Simulation summary

When cubic CdSe (Fm-3m, cubic) is calculated with PET-OMat-S (machine-learned potential), the shear modulus (Hill average) is 30.07 GPa, the Young's modulus (Hill average) is 77.62 GPa and the energy relative to the zinc blende structure is 142.6 meV/atom. Measurements on CdSe (P63mc) find a shear modulus of 15.3 GPa and a Young's modulus of 42.17 GPa (polycrystal, 295 K, from pulse-echo speeds of sound). When cubic Ba2LaS6Ta (Fm-3m, cubic) (at 4 gigapascals) is calculated with PBEsol, the shear modulus (Hill average) is 19.75 GPa, the Young's modulus (Hill average) is 55.01 GPa, the elastic constant C11 is 182.8 GPa, the elastic constant C12 is 36.53 GPa and the elastic constant C44 is 4.66 GPa. We ran LDA on trigonal Si5Sn (P3m1, trigonal) and found that its shear modulus (Hill average) is 51.58 GPa, its Young's modulus (Hill average) is 128.3 GPa, its elastic constant C11 is 154.5 GPa, its elastic constant C12 is 52.35 GPa, its elastic constant C13 is 39.88 GPa and its elastic constant C33 is 176.8 GPa. When cubic B4P3Sb (P-43m, cubic) is calculated with PET-OMAD-S (machine-learned potential), the shear modulus (Hill average) is 108.5 GPa, the Young's modulus (Hill average) is 258.8 GPa, the elastic constant C11 is 251.7 GPa, the elastic constant C12 is 84.66 GPa, the elastic constant C44 is 129.2 GPa and the Poisson's ratio (Hill average) is 0.193. We ran PET-OMat-S (machine-learned potential) on MnRuCo2Ge2 (P-3m1) and found that its shear modulus (Hill average) is 73.81 GPa, its Young's modulus (Hill average) is 195.1 GPa, its elastic constant C11 is 309.7 GPa, its elastic constant C12 is 138.2 GPa, its elastic constant C13 is 125.9 GPa and its elastic constant C33 is 254.5 GPa. We ran MACE-MPA-0 (machine-learned potential) on orthorhombic NbRu4Ta3 (Pmmm, orthorhombic) and found that its shear modulus (Hill average) is 66.79 GPa, its Young's modulus (Hill average) is 181.2 GPa, its Poisson's ratio (Hill average) is 0.357, its longitudinal speed of sound in a polycrystal is 4.740 km/s, its transverse speed of sound in a polycrystal is 2.238 km/s and its elastic Debye temperature is 296.4 K. We ran LDA on Rb2Cs2PCl (R-3m) and found that its shear modulus (Hill average) is 5.46 GPa, its Young's modulus (Hill average) is 14.37 GPa, its elastic constant C11 is 25.10 GPa, its elastic constant C12 is 10.20 GPa, its elastic constant C13 is 9.61 GPa and its elastic constant C33 is 13.96 GPa. We ran PET-OMat-S (machine-learned potential) on rhombohedral C2NbSc (R-3m, rhombohedral) and found that its shear modulus (Hill average) is 161.0 GPa, its Young's modulus (Hill average) is 388.4 GPa, its elastic constant C11 is 440.8 GPa, its elastic constant C12 is 108.0 GPa, its elastic constant C13 is 120.7 GPa and its elastic constant C33 is 404.4 GPa. We ran BLYP+D3 on trigonal Al2Bi3In (P3m1, trigonal) (remark: doubtful: the k-mesh, or the interpolation on it, may be too coarse) and found that its shear modulus (Hill average) is 16.44 GPa, its Young's modulus (Hill average) is 43.15 GPa, its elastic constant C11 is 60.72 GPa, its elastic constant C12 is 33.67 GPa, its Poisson's ratio (Hill average) is 0.312 and its longitudinal speed of sound in a polycrystal is 3.139 km/s. We ran GFN1-xTB (tight binding) on tetragonal AlAs3Ga2 (I-4m2, tetragonal) and found that its shear modulus (Hill average) is 28.71 GPa, its Young's modulus (Hill average) is 74.15 GPa, its Poisson's ratio (Hill average) is 0.291, its Vickers hardness (empirical estimate) is 4.335 GPa, its longitudinal speed of sound in a polycrystal is 4.573 km/s and its transverse speed of sound in a polycrystal is 2.481 km/s. We ran PBEsol on orthorhombic Al4As3Sb (Amm2, orthorhombic) (at the lattice parameters of Ga4As3Sb) and found that its shear modulus (Hill average) is 36.02 GPa, its Young's modulus (Hill average) is 92.22 GPa, its Poisson's ratio (Hill average) is 0.280, its longitudinal speed of sound in a polycrystal is 5.494 km/s and its transverse speed of sound in a polycrystal is 3.037 km/s. We ran SevenNet-l3i5 (machine-learned potential) on monoclinic CoNiPt2 (P2/m, monoclinic) and found that its shear modulus (Hill average) is 74.82 GPa, its Young's modulus (Hill average) is 203.8 GPa, its Poisson's ratio (Hill average) is 0.362, its longitudinal speed of sound in a polycrystal is 4.720 km/s, its transverse speed of sound in a polycrystal is 2.194 km/s and its elastic Debye temperature is 308.5 K. We ran PBEsol on monoclinic Si7Sn (Pm, monoclinic) and found that its shear modulus (Hill average) is 50.10 GPa, its Young's modulus (Hill average) is 125.2 GPa, its Poisson's ratio (Hill average) is 0.250, its Vickers hardness (empirical estimate) is 7.565 GPa, its longitudinal speed of sound in a polycrystal is 7.033 km/s and its transverse speed of sound in a polycrystal is 4.061 km/s. We ran PBEsol on monoclinic Al2As3In2P (Pm, monoclinic) and found that its shear modulus (Hill average) is 33.95 GPa, its Young's modulus (Hill average) is 87.01 GPa, its Poisson's ratio (Hill average) is 0.281, its Vickers hardness (empirical estimate) is 5.126 GPa and its longitudinal speed of sound in a polycrystal is 4.953 km/s. We ran MACE-MPA-0 (machine-learned potential) on orthorhombic NbO6Sc2Sr (Pmc21, orthorhombic) and found that its shear modulus (Hill average) is 59.43 GPa, its Young's modulus (Hill average) is 157.6 GPa, its Poisson's ratio (Hill average) is 0.326, its longitudinal speed of sound in a polycrystal is 6.808 km/s, its transverse speed of sound in a polycrystal is 3.460 km/s and its elastic Debye temperature is 500.7 K. We ran SevenNet-0 (machine-learned potential) on monoclinic Fe4Ni5Pt (P2/m, monoclinic) and found that its shear modulus (Hill average) is 49.81 GPa, its Young's modulus (Hill average) is 137.1 GPa, its Poisson's ratio (Hill average) is 0.376, its longitudinal speed of sound in a polycrystal is 4.988 km/s, its transverse speed of sound in a polycrystal is 2.222 km/s and its elastic Debye temperature is 328.6 K. We ran SevenNet-l3i5 (machine-learned potential) on cubic InP (F-43m, cubic) and found that its shear modulus (Hill average) is 37.65 GPa, its Young's modulus (Hill average) is 94.57 GPa, its elastic constant C11 is 106.6 GPa, its elastic constant C12 is 43.52 GPa, its elastic constant C44 is 42.39 GPa and its Poisson's ratio (Hill average) is 0.256. Experimentally, it has a shear modulus of 34.3 GPa (isotropic average of measured elastic constants), a Young's modulus of 95 GPa (polycrystal), a C11 of 102.2 GPa (single crystal, 298 K), a C12 of 57.6 GPa (single crystal, 298 K), a C44 of 45.6 GPa (zincblende, 300 K) and a Poisson's ratio of 0.36. When rhombohedral AsScSe2Te (R3m, rhombohedral) is calculated with PET-OMat-S+D3(BJ) (machine-learned potential), the shear modulus (Hill average) is 29.14 GPa, the Young's modulus (Hill average) is 72.11 GPa, the elastic constant C11 is 88.27 GPa, the elastic constant C12 is 29.38 GPa, the elastic constant C13 is 28.28 GPa and the elastic constant C33 is 66.74 GPa. We ran PET-MAD-S 1.6 (machine-learned potential) on Sn2Si3Ge5 (I-4m2) and found that its shear modulus (Hill average) is 35.83 GPa, its Young's modulus (Hill average) is 90.85 GPa, its elastic constant C11 is 119.0 GPa, its elastic constant C12 is 30.88 GPa, its elastic constant C13 is 46.63 GPa and its elastic constant C33 is 100.8 GPa. We ran MACE-MPA-0 (machine-learned potential) on B1 AlN and found that its shear modulus (Hill average) is 222.4 GPa, its Young's modulus (Hill average) is 514.0 GPa, its elastic constant C11 is 445.2 GPa, its elastic constant C12 is 150.5 GPa and its elastic constant C44 is 293.2 GPa. Experimentally, AlN (P63mc) has a shear modulus of 127 GPa (ceramic, hot pressed, 1% porosity). Experimentally, AlN (hexagonal, P63mc) has a Young's modulus of 350 GPa (ceramic). We ran LDA on trigonal Cd2Te3Zn (P3m1, trigonal) and found that its shear modulus (Hill average) is 17.64 GPa, its Young's modulus (Hill average) is 47.09 GPa, its elastic constant C11 is 73.79 GPa, its elastic constant C12 is 34.64 GPa and its elastic constant C13 is 32.15 GPa. When WZ AsIn is calculated with PBEsol (remark: doubtful), the shear modulus (Hill average) is 24.13 GPa, the Young's modulus (Hill average) is 63.25 GPa, the elastic constant C11 is 89.38 GPa, the elastic constant C12 is 45.06 GPa, the elastic constant C13 is 30.56 GPa and the elastic constant C33 is 109.3 GPa. In the lab, AsIn (F-43m) shows a shear modulus of 28 GPa and a Young's modulus of 74 GPa. We ran PET-MAD-S 1.6 (machine-learned potential) on monoclinic Br2LiN2Sc (P21/c, monoclinic) and found that its shear modulus (Hill average) is 14.72 GPa and its Young's modulus (Hill average) is 39.07 GPa. We ran MACE-MPA-0 (machine-learned potential) on hexagonal CoCu (P-6m2, hexagonal) and found that its shear modulus (Hill average) is 59.22 GPa, its Young's modulus (Hill average) is 158.4 GPa, its elastic constant C11 is 278.5 GPa, its elastic constant C12 is 175.1 GPa, its elastic constant C13 is 74.32 GPa and its elastic constant C33 is 273.1 GPa. We ran LDA on 3R-WS2 (R3m) and found that its shear modulus (Hill average) is 54.42 GPa, its Young's modulus (Hill average) is 130.6 GPa, its elastic constant C11 is 270.3 GPa, its elastic constant C12 is 62.13 GPa and its elastic constant C13 is 19.88 GPa. In experiments on WS2 (P63/mmc), the Young's modulus is 302.4 GPa (monolayer). We ran GFN1-xTB (tight binding) on rhombohedral CGe3 (R3m, rhombohedral) and found that its shear modulus (Hill average) is 28.84 GPa, its Young's modulus (Hill average) is 78.44 GPa, its elastic constant C11 is 117.6 GPa, its elastic constant C12 is 87.19 GPa, its elastic constant C13 is 60.23 GPa and its elastic constant C33 is 197.2 GPa. When Al2AsSb (P3m1) is calculated with PET-MAD-S 1.6 (machine-learned potential), the shear modulus (Hill average) is 32.08 GPa, the Young's modulus (Hill average) is 81.34 GPa, the elastic constant C11 is 102.1 GPa, the elastic constant C12 is 40.39 GPa, the elastic constant C13 is 28.47 GPa and the elastic constant C33 is 127.4 GPa. When rutile GeO2 (P42/mnm) (on the lattice of VO2) is calculated with r2SCAN, the shear modulus (Hill average) is 131.9 GPa, the Young's modulus (Hill average) is 319.0 GPa, the elastic constant C11 is 235.9 GPa, the elastic constant C12 is 93.77 GPa and the elastic constant C13 is 142.4 GPa. Measurements on unstrained GeO2 (P42/mnm) find a C12 of 188.2 GPa (single crystal, ultrasonics). Measurements on unstrained GeO2 (rutile structure, P42/mnm) find a C11 of 337.2 GPa (298 K) and a C13 of 187.4 GPa (298 K). Measurements on unstrained GeO2 (rutile, P42/mnm) find a shear modulus of 150.9 GPa (293 K, Hill average of single-crystal elastic constants, ultrasonic pulse). Measurements on unstrained GeO2 (tetragonal, P42/mnm) find a Young's modulus of 378 GPa (isotropic average). We ran PET-OMAD-S (machine-learned potential) on trigonal CdHgSSe (P3m1, trigonal) and found that its shear modulus (Hill average) is 13.66 GPa, its Young's modulus (Hill average) is 37.78 GPa, its elastic constant C11 is 73.09 GPa, its elastic constant C12 is 48.09 GPa, its elastic constant C13 is 39.17 GPa and its elastic constant C33 is 86.31 GPa. When orthorhombic AsInPTl (Pmm2, orthorhombic) is calculated with PBE (remark: doubtful), the shear modulus (Hill average) is 23.76 GPa, the Young's modulus (Hill average) is 60.99 GPa, the Poisson's ratio (Hill average) is 0.283, the longitudinal speed of sound in a polycrystal is 3.603 km/s, the transverse speed of sound in a polycrystal is 1.981 km/s and the elastic Debye temperature is 213.6 K. We ran PET-OMAD-S (machine-learned potential) on galena (PbS) and found that its shear modulus (Hill average) is 25.23 GPa, its Young's modulus (Hill average) is 65.36 GPa, its elastic constant C11 is 136.2 GPa, its elastic constant C12 is 11.69 GPa, its elastic constant C44 is 12.34 GPa and its Poisson's ratio (Hill average) is 0.295. As measured, PbS (Fm-3m) has a shear modulus of 33 GPa (cubic, polycrystal, 293 K, isotropic average from single-crystal data), a Young's modulus of 70.2 GPa (300 K, from measured sound speeds, ultrasonic pulse-echo), a C11 of 127 GPa (galena, single crystal, 298 K), a C12 of 29.8 GPa (cubic), a C44 of 24.8 GPa (cubic) and a Poisson's ratio of 0.28 (galena, isotropic mean value for mineral). When rhombohedral SSeSn2 (R-3m, rhombohedral) is calculated with LDA, the shear modulus (Hill average) is 34.23 GPa, the Young's modulus (Hill average) is 86.61 GPa, the elastic constant C11 is 105.5 GPa, the elastic constant C12 is 31.29 GPa, the elastic constant C13 is 48.15 GPa and the elastic constant C33 is 87.13 GPa.